| crystal | space group | theory | remark | theoretical band gap [eV] | expt. |
|---|---|---|---|---|---|
| Ca2 Ge3 O8 | No. 12 | HSE | - | 5.06 | - |
| CsGd2CuS4 | Cmcm | HSE | - | 1.96 | - |
| Sr2PbO4 | Pbam | DD-RSH-CAM with spin-orbit coupling | - | 3.69 | optical gap 1.75 eV (roughly, at room temperature, by diffuse reflectance, on a powder) |
| Ir1 Mn1 Nd1 Si2 | No. 119 | r²SCAN | 4f levels left out | 0.00 | - |
| chalcopyrite lithium indium diselenide | - | HSE06+D3 | - | 2.72 | LiInSe2 (orthorhombic, Pna21): band gap 2.86 eV (direct) |
| Al11 N1 O15 | No. 1 | HSE | - | 5.96 | - |
| Ca1 Hf1 N2 | No. 96 | HSE | - | 2.81 | - |
| Cd1 Ga4 Sb4 Se1 | No. 160 | HSE06+D3 | - | 0.95 | - |
| La2W2O9 | P-1 | HSE | - | 4.51 | - |
| Co1 Ga2 Gd1 | No. 63 | r²SCAN | - | 0.00 | - |
| Ba24 Mg1 O32 Sr7 | No. 160 | r2SCAN0 | - | 4.56 | - |
| HgCdO2 | C2/m | DD-r2SCANH with spin-orbit coupling | - | 2.53 | - |